Calculations on trifluorosilane (SiHF₃) in Cmc2₁ (pressure: 4.5 GPa) with DD-r2SCANH yield a calculated smallest direct gap of 13.66 eV.

Calculations on Ba2 Cr1 O4 in I4/mmm with r²SCAN (remark: without LO-TO splitting) yield a maximum zone-center phonon frequency (no LO-TO splitting) of 481 1/cm.

Calculations on As4 Ga4 P1 Sb1 in R3m (pressure: 2 GPa) with HLE17 yield a D(E) averaged from about 0.2 eV below to about 0.2 eV above EF of 0.335 states/eV per atom.

Calculations on hafnium indium carbide (Hf₂InC) in R3m with PBEsol yield a mean atomic volume of 17.2 Å³/atom.

With r2SCAN+rVV10, we obtain for ZrCo2As2 in I4/mmm a formation energy from the elements of -0.50 eV atom⁻¹.

Calculations on Ag1 O4 Pb1 Sc1 in I4̄ (in the AgScGeO₄ lattice) with HSE06 yield a mean nearest-neighbour (NN) spacing of 2.017 Å and a mean Pb-site bond distance (CN = 4) of 2.025 Å.

With SevenNet-0 (machine-learned potential), we obtain for Cu3 Pt4 in R3 (remark: without LO-TO splitting) a maximum zone-center phonon frequency (no LO-TO splitting) of 181 1/cm.

With HSE06, we obtain for chalcostibite copper antimony disulfide in Pnma (pressure: 2 GPa) a calculated smallest direct gap of 1.729 eV. In the lab, CuSbS2 (Pnma) at ambient pressure shows a smallest direct gap of 1.45 eV (powder, diffuse reflectance).

Calculations on In2GaAsSb2 in Imm2 with PBEsol yield a VRH shear modulus G of 24.65 GPa, a Young's modulus (Voigt–Reuss–Hill average) of 63.27 GPa, a νH of 0.283, a Vickers hardness (empirical model) of 3.722 GPa, a longitudinal sound velocity vl (polycrystalline) of 3.800 km s⁻¹ and a transverse acoustic velocity vT in polycrystalline form of 2.090 km s⁻¹.

Calculations on Ag2 Sr1 Te2 in I4/mmm with PET-OMAD-S+D3(BJ) (machine-learned potential) yield a formation energy from the elements of -0.66 eV atom⁻¹.

With r²SCAN, we obtain for Al5 As3 In2 Sb4 in R3m (pressure: 2 GPa) (remark: without LO-TO splitting) a maximum zone-center phonon frequency (no LO-TO splitting) of 381 1/cm.

Calculations on In2O3 in C2/m (on the lattice of Y2O3) with r²SCAN yield a mean nearest-neighbour (NN) spacing of 2.174 Å and an average distance from the In site to its first coordination shell of 2.348 Å.

Calculations on A15 V3Au in Pm-3n (+1.6% biaxial strain in the (110) plane) with PBEsol yield a mean atomic volume of 14.1 Å³/atom. Measurements on unstrained V3Au (Pm-3m) find a volume of 15.57 Å³/atom (diffraction).

With PET-OMAD-S+D3(BJ) (machine-learned potential), we obtain for Mo1 S4 Te4 W3 in P3m1 (-2% biaxial strain parallel to (0001)) a strain-induced change in total energy of 11.53 meV/atom and a ⟨σ∥⟩ (tension positive) of -4.888 GPa.

Calculations on Ge1 S1 Se1 in P3m1 with rVV10 yield an elastic modulus C33 of 35.47 GPa, an elastic modulus C44 of 8.54 GPa and a νH of 0.303.

With PBEsol, we obtain for Br2 Cl1 F4 I1 Rb4 in Amm2 (remark: doubtful) a hole conductivity effective mass (directional harmonic mean) of 2.146 m_0.

Calculations on P1 W2 in I4/mcm (in the W₂B lattice) with PBEsol yield a mean nearest-neighbour (NN) spacing of 2.384 Å and a mean P-site bond distance (CN = 10) of 2.386 Å.

Calculations on L12 Pt₃Ag with PET-OMat-S (machine-learned potential) yield a formation energy from the elements of 0.02 eV atom⁻¹.

With r²SCAN, we obtain for Nb1 V1 W1 in I4mm (in the VCrW lattice) a mean nearest-neighbour (NN) spacing of 2.561 Å and a mean Nb-site bond distance (CN = 8) of 2.620 Å.

Calculations on Au2 Cd1 Si1 Te4 in I4̄2m with OFR2 yield a mean atomic volume of 30.2 Å³/atom.

Calculations on Co2 Ni1 Sn2 in P3m1 with PBEsol (remark: without LO-TO splitting) yield a maximum zone-center phonon frequency (no LO-TO splitting) of 306 1/cm.

With HSE12s, we obtain for Rb2AgRhH6 in P-3m1 (-1.5% biaxial strain in the (0001) plane) a calculated smallest direct gap of 3.456 eV.

Calculations on C49 titanium disilicide in Cmcm with PET-OMAD-S (machine-learned potential) (remark: without LO-TO splitting) yield a maximum zone-center phonon frequency (no LO-TO splitting) of 458 1/cm.

Calculations on Cu1 Eu1 Ge3 in I4mm with HSE06 yield a calculated energy gap of 0.00 eV.

Calculations on ZrCd2 in Fddd with PBEsol (remark: without LO-TO splitting) yield a maximum zone-center phonon frequency (no LO-TO splitting) of 166 1/cm.

With PET-OMat-S (machine-learned potential), we obtain for Al5 Co2 Ga1 Ti4 in I4/mmm a bulk modulus B of 124 GPa.

Calculations on Ag1 Ba1 Bi1 in P6̄m2 with r²SCAN yield a crystallographic density Dx of 7.418 g/cm^3, a mean nearest-neighbour (NN) spacing of 3.142 Å, a cell parameter a of 4.931 Å, a c lattice constant of 4.827 Å and a mean Bi-site bond distance (CN = 3) of 2.847 Å.

With PBEsol+SOC, we obtain for CrMoPt4 in P4/mmm a D(E) averaged from about 0.4 eV below to about 0.4 eV above EF of 0.875 states/eV per atom.

With MACE-MPA-0 (machine-learned potential), we obtain for K2 N4 Ti1 W1 in I4̄ an elastic modulus C44 of 18.40 GPa, a νH of 0.318, a longitudinal sound velocity vl (polycrystalline) of 4.118 km s⁻¹, a transverse acoustic velocity vT in polycrystalline form of 2.129 km s⁻¹ and an elastic Debye temperature θD of 270.8 K.

With HSE12, we obtain for S1 Sn5 Te4 in C2/m a calculated smallest direct gap of 0.259 eV.

Calculations on B1 La1 Rh2 Zn2 in P4/mmm with LAK yield a mean atomic volume of 17.1 Å³/atom.

With HSE06, we obtain for Cd3 Mg1 O4 in P4̄3m (uniaxially strained by +1.5% along [110]) a mean atomic volume of 15.1 Å³/atom.